Computed values

rhombohedral LiPF$_6$ [R$\bar{3}$], +3% biaxial strain in the (0001) plane | PBE | lowest optical phonon at the zone centre (negative if imaginary): 34.30 cm⁻¹ | mean electronic relative permittivity: 1.820 | long-wavelength refractive index (mean over directions): 1.349 | birefringence (extraordinary less ordinary index): 0.000
ScGaN2 [C2/m] | PBEsol | mean distance from the Ga site to its 6 nearest neighbours: 2.169 Å
rhombohedral ordered SnS$_{0.5}$Se$_{0.5}$ [R$\bar{3}$m] | PBEsol | volume: 24.9 Å³/atom
orthorhombic ScB$_2$N$_3$ [Fmm2], on the lattice of AlB2N3 | r2SCAN+rVV10 (remark: doubtful) | hole mass (harmonic mean over directions): 1.678 m_e
hexagonal MnTe [P6$_3$/mmc], +3% biaxial strain in the (11-20) plane | PBEsol | mean Fermi velocity: 3.340 10⁵ m/s | largest spin moment on one atom: 3.709 μB | energy relative to the unstrained cell: 7.469 meV/atom | mean in-plane stress, positive in tension: 2.239 GPa [measured: MnTe (P63/mmc): ordered moment 4.62 μB (for Mn, at 2 K, by neutron diffraction, on a single crystal)]
monoclinic WHfSi$_2$O$_8$ [Pm] | PBE | density: 7.573 g/cm³ | mean distance to the nearest neighbour: 1.877 Å | lattice constant a: 4.570 Å | lattice constant b: 2.826 Å | lattice constant c: 9.279 Å | β of the conventional cell: 90.80 °
beta-BiI, +2.25% uniaxial strain along [100] | PBE+D3(BJ) | lattice constant a: 14.89 Å | lattice constant b: 4.345 Å | lattice constant c: 10.47 Å | density: 7.019 g/cm³ | mean distance to the nearest neighbour: 3.090 Å | shortest distance from I to its first shell of neighbours: 3.115 Å [measured: BiI (C2/m): a = 14.359, b = 4.423, c = 10.481 Å (single crystal, 302 K, single-crystal X-ray diffraction, on the paper's own axes)]
orthorhombic CoFe [Cmm2] | MEAM (force field) | volume: 11.4 Å³/atom [measured: CoFe (Pm-3m): volume 11.66 Å³/atom (diffraction)]
rocksalt CsBr | r2SCAN | computed band gap: 4.90 eV [measured: CsBr (Pm-3m): band gap 7.3 eV]
rocksalt YSb [Fm$\bar{3}$m] | PBE | density of states within about 0.2 eV of the Fermi level: 0.144 states/eV per atom
cubic perovskite BaRuO$_3$ | CHGNet 0.3.0 (machine-learned potential) | shear modulus (Hill average): 55.91 GPa | Young's modulus (Hill average): 151.9 GPa | elastic constant C11: 260.4 GPa | elastic constant C12: 138.5 GPa | elastic constant C44: 52.78 GPa | Poisson's ratio (Hill average): 0.359
GeSi2O6 [C2] | PBE (remark: doubtful) | hole mass (harmonic mean over directions): 3.420 m_e
Fe2Mo [P63/mmc] | EAM (force field) | volume: 13.1 Å³/atom
CaCu5-type LaCo5 [P6/mmm], +0.5% uniaxial strain along [1-100] | PBEsol | magnetic moment: 1.14 μB/atom [measured: unstrained LaCo5 (P6/mmm): saturation moment per atom 1.22 μB]
rhombohedral Sb$_4$Ga$_3$P$_5$As$_2$ [R3m] | PET-OMAD-S (machine-learned potential) | formation energy: 0.06 eV/atom
spinel CuCo$_2$S$_4$ | PBE | density of states within about 0.4 eV of the Fermi level: 0.487 states/eV per atom
monoclinic ordered Ge$_{0.75}$Sn$_{0.25}$Se$_{0.875}$Te$_{0.125}$ [Pm] | r2SCAN | computed smallest direct gap: 0.451 eV
rhombohedral ordered Sc$_{0.4}$In$_{0.4}$Ga$_{0.2}$N [R3m], -0.75% biaxial strain in the (0001) plane | BLYP (remark: doubtful) | hole mass (harmonic mean over directions): 0.485 m_e
trigonal Pb$_2$CGe [P3m1] | MACE-MPA-0 (machine-learned potential) (remark: without LO-TO splitting) | highest zone-center phonon: 443 cm-1
monoclinic PbCdS$_2$O$_6$ [Pm], +2% uniaxial strain along [001] | PBEsol | volume: 13.6 Å³/atom
zincblende ZnS, +1.5% biaxial strain in the (001) plane | BLYP | lowest optical phonon at the zone centre (negative if imaginary): 232.9 cm⁻¹
tetragonal Ni$_2$RuCuAl$_2$ [P$\bar{4}$m2], at 10 GPa | PBE | volume: 14.3 Å³/atom
trigonal ZrSSe [P3m1] | HSE06 | computed band gap: 1.07 eV [measured: ZrSSe (alloy, P-3m1): band gap 1.32 eV (optical absorption)]
cubic perovskite CsPbCl$_3$ | PBEsol | bulk modulus: 25 GPa [measured: bulk modulus 20.5 GPa (cubic perovskite, single crystal, 323 K, adiabatic, Hill average from single-crystal elastic constants, ultrasonic pulse)]
tetragonal Sn$_3$CGe$_2$ [I$\bar{4}$m2], +3% uniaxial strain along [110] | PET-OMAD-S (machine-learned potential) | energy relative to the unstrained cell: 4.011 meV/atom | uniaxial stress, positive in tension: 1.881 GPa
PbGeO2 [P4mm] | PBE0@PBE | computed smallest direct gap: 3.291 eV
tetragonal CoAl$_3$ [P4/mmm] | PBEsol | volume: 13.9 Å³/atom
SnRuSr2O6 [I4/m], +0.8% [001] uniaxial strain | PBE | volume: 13.2 Å³/atom
hexagonal Zr$_5$FeSn$_3$ [P6$_3$/mcm] | PBE | largest spin moment on one atom: 0.000 μB
CoNiSi2 [Pmn21], -1% biaxial strain in the (001) plane | PET-MAD-S 1.6 (machine-learned potential) | volume: 11.5 Å³/atom
cubic K$_2$PbClF$_6$ [Fm$\bar{3}$m] | PET-MAD-S 1.6 (machine-learned potential) | volume: 21.2 Å³/atom
Hg3SSeTe [Imm2] | Stillinger-Weber (force field) (remark: without LO-TO splitting) | highest zone-center phonon: 333 cm-1